Simulation summary

GGA-PBEsol gives a neutral Zr antisite on the Pb site (5-fold site) in Pb₃ZrTi₂O₉ (space group Cm) (30 atoms per supercell) a calculated largest gap near EF of 2.289 eV and a calculated gap between the highest occupied and lowest unoccupied levels of 0.000 eV.
RPBE predicts that Zn substituting for Li in NaLiNb2O6 (space group R3) (1 in 4) has a calculated largest gap near EF of 2.616 eV and a calculated gap between the highest occupied and lowest unoccupied levels of 0.000 eV.
HSE06@PBE predicts that Sr₆GaN₅ (space group P6₃/mcm) (remark: doubtful) has a calculated largest gap near EF of 1.256 eV.
GGA-PBE predicts that a neutral Ge-on-Si antisite (site 1 of 6) in SiGe (space group P3m1) (48-atom cell) has a calculated largest gap near EF of 0.264 eV and a calculated gap between the highest occupied and lowest unoccupied levels of 0.264 eV. As measured, Si0.5Ge0.5 (alloy, amorphous) has an optical gap of 1.45 eV (film, hydrogenated a-Si,Ge:H, about 50 at.% Ge, glow discharge, Tauc plot).
HSE06+D3(BJ) predicts that a neutral S antisite on the Mg site (site 3 of 3) in Mg₆ZnS₇ (space group R3̄m) (42 atoms per supercell) (remark: doubtful) has a calculated largest gap near EF of 1.178 eV.
GGA-PBE gives GaAl₂P₃ (space group P1) a calculated largest gap near EF of 1.726 eV and a calculated gap between the highest occupied and lowest unoccupied levels of 1.726 eV.
GGA-PBEsol gives Al substituting for Si in 2H-SiC (space group P63mc) (1 in 18) a calculated largest gap near EF of 2.089 eV and a calculated gap between the highest occupied and lowest unoccupied levels of 0.000 eV. Experimentally, undoped SiC (2H, P63mc) has a band gap of 3.2 eV.
DFT-LDA predicts that SnGeO₂ (space group P4/nmm) (at a (001) biaxial strain of -0.75%) has a calculated largest gap near EF of 0.785 eV and a calculated gap between the highest occupied and lowest unoccupied levels of 0.785 eV.
PBE0 predicts that a neutral N-site vacancy in gamma-Si₃N₄ (28 atoms per supercell) (remark: doubtful) has a calculated largest gap near EF of 1.597 eV, a total magnetic moment per cell of 0.250 μ_B and a highest spin moment of any atom of 0.044 μ_B. In experiments on undoped Si3N4 (c (cubic), Fd-3m), the band gap is 4.8 eV.
DFT-LDA predicts that SrCu₂S₂ (space group I4/mmm) has a calculated largest gap near EF of 0.860 eV and a calculated gap between the highest occupied and lowest unoccupied levels of 0.860 eV.
GGA-PBE predicts that neutral interstitial Si in CdSiMoO₆ (space group P312) (27 atoms per supercell) (remark: doubtful: the moment doesn't fit the electron count, so bands are partly filled on this k-mesh) has a calculated largest gap near EF of 2.035 eV and a calculated gap between the highest occupied and lowest unoccupied levels of 0.000 eV.
HSE06@PBE gives a neutral Te vacancy (site 3 of 6) in CdZnTe2 (space group P3m1) (36-atom cell) a calculated largest gap near EF of 1.456 eV and a calculated gap between the highest occupied and lowest unoccupied levels of 1.456 eV.
HSE06@PBE gives Pb substituting for Al in AlBN2 (space group P3m1) (1 in 9) a calculated largest gap near EF of 2.353 eV, a calculated gap between the highest occupied and lowest unoccupied levels of 1.131 eV, a total magnetic moment per cell of 0.999 μ_B and a highest spin moment of any atom of 0.147 μ_B.
HSE gives SnSi4Ge5 (space group Imm2) a calculated largest gap near EF of 0.686 eV and a calculated gap between the highest occupied and lowest unoccupied levels of 0.686 eV.
r²SCAN predicts that Mg₂H₂O₃ (space group P3̄m1) has a calculated largest gap near EF of 4.898 eV and a calculated gap between the highest occupied and lowest unoccupied levels of 4.898 eV.
PBE0@PBE predicts that a neutral Mg interstitial in Mg2NCl (space group R-3m) (28-atom cell) has a calculated largest gap near EF of 2.694 eV and a calculated gap between the highest occupied and lowest unoccupied levels of 1.849 eV.
r2SCAN0 predicts that GaAl₅N₃P₃ (space group Cm) has a calculated largest gap near EF of 1.858 eV and a calculated gap between the highest occupied and lowest unoccupied levels of 1.858 eV.
HSEsol gives a neutral Zr antisite on the Ti site in Ti₂ZrS₆ (space group P3̄m1) (36 atoms per supercell) a calculated largest gap near EF of 0.841 eV and a calculated gap between the highest occupied and lowest unoccupied levels of 0.841 eV.
GGA-PBEsol predicts that a neutral Zn-site vacancy in MgZnSe₂ (space group P3m1) (-0.8% biaxial strain in the (0001) plane, 36-atom supercell) (remark: doubtful: the moment doesn't fit the electron count, so bands are partly filled on this k-mesh) has a calculated largest gap near EF of 1.632 eV and a calculated gap between the highest occupied and lowest unoccupied levels of 0.000 eV.
GGA-PBEsol predicts that a neutral Zn-site vacancy in MgZnO₂ (space group R3̄m) (28-atom supercell under +2.4% (0001) biaxial strain ({111} of the parent cubic lattice)) has a calculated largest gap near EF of 2.650 eV and a calculated gap between the highest occupied and lowest unoccupied levels of 0.000 eV. Measurements on Mg0.5Zn0.5O (alloy) find a band gap of 4.5 eV (film).
HSE06@PBE gives a neutral O-site vacancy (next to 1 Hf) in Ba₂HfO₄ (space group I4/mmm) (35 atoms per supercell) a calculated largest gap near EF of 3.978 eV and a calculated gap between the highest occupied and lowest unoccupied levels of 0.940 eV.
r2SCAN+D3(BJ) predicts that a neutral Ga-site vacancy in zincblende GaP (space group F4̄3m) (32 atoms per supercell) (remark: doubtful: the moment doesn't fit the electron count, so bands are partly filled on this k-mesh) has a calculated largest gap near EF of 1.410 eV and a calculated gap between the highest occupied and lowest unoccupied levels of 0.000 eV. As measured, GaP (F-43m) has a band gap of 2.25 eV (p-type).
HSE03 predicts that Zr on the Ti site in MgB₂TiO₆ (space group R3̄) (1 of 4 replaced) has a calculated largest gap near EF of 4.147 eV and a calculated gap between the highest occupied and lowest unoccupied levels of 4.147 eV.
GGA-PBEsol gives N on the O site (next to 2 Mg and 2 Zn) in MgZn₂O₃ (space group Cmc2₁) (x_N = 16.7%) a calculated largest gap near EF of 1.233 eV and a calculated gap between the highest occupied and lowest unoccupied levels of 0.000 eV. Measurements on MgZn2O3 (alloy, P63mc) find a band gap of 3.99 eV (film, optical transmission).
r²SCAN predicts that Sb on the Si site in sinoite (Si₂N₂O) (1 of 12 replaced) has a calculated largest gap near EF of 2.254 eV and a calculated gap between the highest occupied and lowest unoccupied levels of 1.006 eV.
GGA-PBEsol gives Ga₂PAs (space group R3m) a calculated largest gap near EF of 0.954 eV and a calculated gap between the highest occupied and lowest unoccupied levels of 0.954 eV. In experiments on Ga2PAs (alloy, F-43m), the band gap is 2.0 eV (300 K).
PBE+D3 predicts that defect chalcopyrite CdAl₂Te₄ (space group I4̄) has a calculated largest gap near EF of 1.640 eV and a calculated gap between the highest occupied and lowest unoccupied levels of 1.640 eV.
DFT-LDA gives K2NaAlF6 (space group Fm-3m) a calculated largest gap near EF of 6.940 eV and a calculated gap between the highest occupied and lowest unoccupied levels of 6.940 eV.
GGA-PBEsol gives Ga on the Si site (site 4 of 5) in GeSi₅N₈ (space group Pm) (1 of 10 replaced) (remark: doubtful: the moment doesn't fit the electron count, so bands are partly filled on this k-mesh) a calculated largest gap near EF of 3.831 eV and a calculated gap between the highest occupied and lowest unoccupied levels of 0.000 eV.
HSE06@PBE gives a neutral S antisite on the Se site (site 2 of 3) in Ga₄Se₃S (space group P3m1) (32 atoms per supercell) a calculated largest gap near EF of 1.687 eV and a calculated gap between the highest occupied and lowest unoccupied levels of 1.687 eV.
HSE03 predicts that a two-dimensional (2D) nanosheet of TiSn₃S₇Se has a calculated largest gap near EF of 1.171 eV and a calculated gap between the highest occupied and lowest unoccupied levels of 1.171 eV.
GGA-PBE predicts that BP (space group Imm2) (at a (110) biaxial strain of -1.2%) has a calculated largest gap near EF of 0.982 eV and a calculated gap between the highest occupied and lowest unoccupied levels of 0.982 eV. Experimentally, unstrained BP (zinc blende, F-43m) has a band gap of 2.0 eV.